Simulation summary

According to GLLB-SC, a nanosheet of OSb2Te2 (+1.5% equibiaxial in-plane strain) has a calculated bandgap energy of 2.0 eV.
At the GW (G₀W₀@PBE) level, 2H-tungsten(IV) selenide (under an applied pressure of 1 GPa) shows a calculated bandgap energy of 1.2 eV. When WSe2 (2H, P63/mmc) at ambient pressure is measured, the band gap is 1.2 eV.
At the DFT-PBEsol level, Ta2WMo2 in Fmmm (+3% biaxial strain in the (001) plane, other dimensions held) shows a calculated bandgap energy of 0.0 eV.
At the GW (G₀W₀@PBE) level, zinc blende hafnium monocarbide (remark: doubtful: the step to a band edge, which was taken from another method's bands, may not hold here) shows a calculated bandgap energy of 0.7 eV.
According to HSE06@PBE, mercury(I) bromide in I4/mmm has a calculated bandgap energy of 2.7 eV.
At the DFT-r2SCAN level, As4Ru in P21/c shows a calculated bandgap energy of 0.3 eV.
According to HSE06@PBE, AlBN2 in Pmma (under an applied pressure of 4.5 GPa) has a calculated bandgap energy of 3.4 eV.
According to PBE0, Br3Cl3La2 in Pm (+3.6% [010]/[001] shear strain) has a calculated bandgap energy of 5.7 eV.
According to DFT (LDA), Al2AsGaSb2 in P3m1 has a calculated bandgap energy of 0.2 eV.
At the DFT-PBE level, ReMn2Cu3Al6 in C2/m (+3% uniaxial strain along [001]) shows a calculated bandgap energy of 0.0 eV.
At the DFT (LDA) level, Mo2Se3Te in P3m1 ([11-20] axis strained by +1%, remaining dimensions unchanged) shows a calculated bandgap energy of 0.5 eV. Measurements on Mo2Se3Te (alloy, P63/mmc) find an optical gap of 1.42 eV (1 layer, photoluminescence peak).
According to GW (G₀W₀@PBEsol), GaP in R-3m (-2.4% biaxial strain in the (10-10) plane) has a calculated bandgap energy of 1.2 eV. As measured, unstrained GaP (phase not stated) has a band gap of 2.26 eV (indirect, approximate).
According to DFT-PBEsol, CoNiGeSi in Pmc21 (-4.5% uniaxial strain along [100], other dimensions held) has a calculated bandgap energy of 0.0 eV.
At the DFT-r2SCAN level, MgO2Zn in P3m1 (+3% uniaxial strain parallel to [11-20]) shows a calculated bandgap energy of 2.2 eV. Experimentally, Mg0.5Zn0.5O (alloy) has a band gap of 4.5 eV (film).
According to PW91, Ga3PAs2 in Imm2 (on the lattice of In3PAs2) has a calculated bandgap energy of 0.0 eV.
According to DFT-PBE, V2W2SSe7 in P3m1 (on the lattice of Nb2W2SSe7) has a calculated bandgap energy of 0.0 eV.
At the DFT-PBEsol level, Hf2SSeSi2 in P4mm (+1% uniaxial strain parallel to [001]) shows a calculated bandgap energy of 0.0 eV.
According to DFT (LDA), orthorhombic germanium monoselenide (+1.5% uniaxial strain parallel to [001]) (remark: doubtful: it relaxed to a cell whose proportions differ from the given one's by over 8%) has a calculated bandgap energy of 0.3 eV. Measurements on unstrained GeSe (orthorhombic distorted rocksalt, Pnma) find a band gap of 1.1 eV.
At the vdW-DF-C09 level, O4SiSn in Pmn21 (+0.5% biaxial strain parallel to (001)) shows a calculated bandgap energy of 1.6 eV.
At the DFT-PBE level, C15 MgZn2 in Fd-3m shows a calculated bandgap energy of 0.0 eV. In the lab, MgZn2 (P63/mmc) shows a band gap of 0 eV (metallic, no gap).
At the DFT (LDA) level, I2P2SbTa in P-6m2 (under an applied pressure of 0.5 GPa) shows a calculated bandgap energy of 0.0 eV.
According to DFT-r2SCAN, IrO4Ti in P21/c (-1.5% uniaxial strain parallel to [001]) has a calculated bandgap energy of 0.0 eV.
At the HSE06@PBE level, GeO6Si2 in C2 (+2% uniaxial strain parallel to [100]) shows a calculated bandgap energy of 6.4 eV.
At the HSE06@PBE level, AlAs2Ga in Cm shows a calculated bandgap energy of 1.7 eV.
According to revPBE, AsGa6P4Sb in Pm (-3.6% biaxial strain parallel to (001)) has a calculated bandgap energy of 0.3 eV.
At the PBE+D4 level, Al3Ga3N5P in Cm (-1.5% biaxial strain parallel to (001)) shows a calculated bandgap energy of 0.0 eV.
At the DFT-PBE level, Al2CdLi4Pd in R3m shows a calculated bandgap energy of 0.0 eV.
According to vdW-DF-cx, LiS4Zr2 in C2/m ((100) biaxial strain, ε∥ = -3.6%, ε⊥ = 0) has a calculated bandgap energy of 0.0 eV.
According to rev-vdW-DF2, FeNiSSe in Pmm2 has a calculated bandgap energy of 0.0 eV.
According to PBEsol+D3(BJ), AlGa3Sb4 in Cm ((001) biaxial strain, ε∥ = +2.4%, ε⊥ = 0) (remark: doubtful: so small a gap may close between the k-points) has a calculated bandgap energy of 0.0 eV.
According to DFT (LDA), AlInO4Zn in R3m has a calculated bandgap energy of 1.9 eV.
At the optB88-vdW level, hafnium titanate in P21/m (-1.2% biaxial strain parallel to (010)) shows a calculated bandgap energy of 3.2 eV. As measured, HfTiO4 (orthorhombic, Pbcn) has an optical gap of 3.42 eV (film, as deposited, indirect allowed transition, XPS Hf:Ti 0.48:0.52, optical absorption).